| Crystal | Symmetry | Case | Method | Remark | Result | lab value |
|---|---|---|---|---|---|---|
| WRu3Ge4 | R3 | - | HSE06 | - | ΔEf -0.24 eV/atom | - |
| HfW2C2 | C2/m | - | r2SCAN | - | atomic volume 12.3 Å^3/atom | - |
| NbTaAl | Imma | - | HSE06 | - | computed band gap 0.00 eV | - |
| Zr3MoN4 | Pmm2 | - | vdW-DF-C09 | - | DOS within ~0.2 eV of EF 0.431 states/eV per atom | - |
| TiRu2RhAl2 | Cmmm | +1.2% uniaxial deformation along [010] | r2SCAN | - | lattice parameter along the a axis 4.255 Å; unit cell dimension b 12.75 Å; c 3.033 Å; density 8.211 g/cm³; nearest-neighbor distance averaged over all atoms 2.604 Å; minimum distance from Ru to its nearest neighbors 2.600 Å | - |
| CrAsSiO | P4/nmm | - | PBEsol | - | magnetic moment per atom 0.00 Bohr magnetons per atom | - |
| K2Ca2BiAs | P4mm | under biaxial strain of +1.5% in the (001) plane | PBEsol | without LO-TO splitting | highest phonon wavenumber at q = 0 (without LO–TO splitting) 203 1/cm | - |
| K2NaCuF6 | Fm-3m | - | SevenNet-0 (machine-learned potential) | - | ΔEf -2.29 eV/atom | - |
| TiSi3C4 | P3m1 | at 7.5 GPa | r2SCAN | without LO-TO splitting | highest phonon wavenumber at q = 0 (without LO–TO splitting) 908 1/cm | - |
| hexagonal digallium trisulfide | P61 | under biaxial strain of +1% in the (0001) plane | PBEsol | without LO-TO splitting | highest phonon wavenumber at q = 0 (without LO–TO splitting) 392 1/cm | unstrained Ga2S3 (Cc): highest zone-centre phonon 407 cm⁻¹ (powder, Raman scattering) |
| Ba3CaZn4Ge4 | C2/m | - | PET-OMat-S (machine-learned potential) | - | S-wave velocity of the polycrystalline material 2.259 km s⁻¹; Debye temperature ΘD from the average sound velocity 248.4 K | - |
| Li2ZnGeS4 | I-42m | - | PBEsol | doubtful | reciprocal of the direction-averaged inverse hole effective mass 1.310 m₀ | - |
| CsAcTe2 | P63/mmc | - | PBEsol | - | total (electronic + ionic) dielectric constant 11.9 | - |
| ZrTaAg | P4/nmm | - | r2SCAN | - | basal-plane ρe-ph at 300 K 27.66 μΩ·cm; phonon-limited resistivity along the c axis at 300 K 40.71 μΩ·cm; electron-phonon coupling strength λ 0.636; electron MFP at 300 K 3.933 nm | - |
| barium monoferrite (BaFe2S4) | I4/m | - | GW (G0W0@r2SCAN) | - | computed Eg^dir 2.810 eV | - |
| BaAuAs | P-6m2 | - | r2SCAN | - | DOS within ~0.2 eV of EF 0.088 states/eV per atom | - |